Calculated properties

We ran DFT (LDA) on CuSn3O4 (#99) (ε_biax = +2% in the (001) plane) and found that its density of states within about 0.2 eV of the Fermi level is 0.242 states/eV per atom. We ran r2SCAN+rVV10 on Cd4S2SeTe (Pmm2) (at 4.5 GPa) and found that its density of states within about 0.2 eV of the Fermi level is 0.134 states/eV per atom. We ran DFT (r2SCAN) on TaRuRhAl (#99) (at the lattice parameters of TaRuCoAl) and found that its density of states within about 0.2 eV of the Fermi level is 0.624 states/eV per atom and its mean Fermi velocity is 3.397 10⁵ m/s. When ScVAs2 (#166) (ε_biax = -0.8% in the (0001) plane) is calculated with DFT-PBE, the density of states within about 0.2 eV of the Fermi level is 0.926 states/eV per atom, the mean Fermi velocity is 2.019 10⁵ m/s, the spin polarisation near the Fermi level is 78.08 % and the largest spin moment on one atom is 1.808 μB. We ran AM05 on NiAu4 (Im-3m) and found that its density of states within about 0.2 eV of the Fermi level is 0.694 states/eV per atom. We ran PBE+D3(BJ) on CuSbTe2 (copper antimony ditelluride) (#115) and found that its density of states within about 0.2 eV of the Fermi level is 0.186 states/eV per atom. We ran DFT-PBE on Zr2In3Al3 (P-4m2) (+3% uniaxial strain along [001]) and found that its density of states within about 0.2 eV of the Fermi level is 0.530 states/eV per atom, its energy relative to the unstrained cell is 2.716 meV/atom and its uniaxial stress, positive in tension is 1.504 GPa. When NbWS4 (#187) (ε_biax = +0.5% in the (0001) plane) is calculated with DFT (LDA), the density of states within about 0.2 eV of the Fermi level is 0.430 states/eV per atom. When PdCoOS (#160) (ε_[0001] = +2.4%, uniaxial) is calculated with DFT (r2SCAN) (remark: doubtful), the density of states within about 0.2 eV of the Fermi level is 0.280 states/eV per atom. When HfNbW2Si4 (Pmm2) is calculated with DFT-PBE, the density of states within about 0.2 eV of the Fermi level is 0.404 states/eV per atom. We ran WC on NiCu2 (I4/mmm) (remark: doubtful) and found that its density of states within about 0.2 eV of the Fermi level is 0.633 states/eV per atom. We ran WC on Cu2PdH2 (#139) (at the lattice parameters of Li2PdH2) and found that its density of states within about 0.2 eV of the Fermi level is 0.237 states/eV per atom. When Sr2MgOsO6 (Fm-3m) (+2.25% shear strain between [110] and [001]) is calculated with DFT-PBE, the density of states within about 0.2 eV of the Fermi level is 0.351 states/eV per atom, the spin polarisation near the Fermi level is 76.35 % and the largest spin moment on one atom is 1.266 μB. In the lab, NiFe (alloy, Fm-3m) shows an ordered moment of 2.6 μB (for Fe, neutron diffuse scattering). When tetrataenite (NiFe) is calculated with DFT-PBEsol, the density of states within about 0.2 eV of the Fermi level is 0.621 states/eV per atom, the mean Fermi velocity is 4.495 10⁵ m/s, the spin polarisation near the Fermi level is -35.27 % and the largest spin moment on one atom is 2.564 μB. We ran DFT-PBE on ScMg3 (#221) (at the lattice parameters of ScIn3) and found that its density of states within about 0.2 eV of the Fermi level is 0.922 states/eV per atom, its shear modulus (Hill average) is 16.12 GPa, its Young's modulus (Hill average) is 42.87 GPa, its elastic constant C11 is 45.54 GPa, its elastic constant C12 is 40.26 GPa and its elastic constant C44 is 41.92 GPa. We ran DFT-PBEsol on Co2PtNiSi4 (#6) and found that its density of states within about 0.2 eV of the Fermi level is 0.250 states/eV per atom. When In4PSb3 (#156) (biaxially strained by +1.6% in the (0001) plane, cell otherwise fixed) is calculated with vdW-DF2, the density of states within about 0.2 eV of the Fermi level is 0.101 states/eV per atom, the energy relative to the unstrained cell is 4.172 meV/atom and the mean in-plane stress, positive in tension is 1.064 GPa. When L10 PtZn (ε_biax = -2.4% in the (001) plane) is calculated with PW91, the density of states within about 0.2 eV of the Fermi level is 0.249 states/eV per atom and the mean Fermi velocity is 11.01 10⁵ m/s. We ran DFT (r2SCAN) on Tl2OsCl3Br3 (#42) and found that its density of states within about 0.2 eV of the Fermi level is 0.368 states/eV per atom, its spin polarisation near the Fermi level is -99.97 % and its largest spin moment on one atom is 1.477 μB. We ran DFT (r2SCAN) on WNi (#123) (ε_biax = -2.4% in the (001) plane) (remark: doubtful: the average over energy may be far from the value at the Fermi level itself, and can even change the other way) and found that its density of states within about 0.2 eV of the Fermi level is 1.004 states/eV per atom. When CuO (copper monoxide) (#131) is calculated with DFT-PBEsol, the density of states within about 0.2 eV of the Fermi level is 0.562 states/eV per atom and the mean Fermi velocity is 2.946 10⁵ m/s. We ran DFT-PBEsol on GeSi2C2Sn (Imm2) and found that its density of states within about 0.2 eV of the Fermi level is 0.252 states/eV per atom. When SnAs2S2Te2 (#119) (at the lattice parameters of SnSb2S2Te2) is calculated with DFT-PBE (remark: doubtful), the density of states within about 0.2 eV of the Fermi level is 0.628 states/eV per atom. We ran optB88-vdW on TaNiAl2 (#139) (pressurized to 1.5 GPa) and found that its density of states within about 0.2 eV of the Fermi level is 0.862 states/eV per atom and its mean Fermi velocity is 2.588 10⁵ m/s.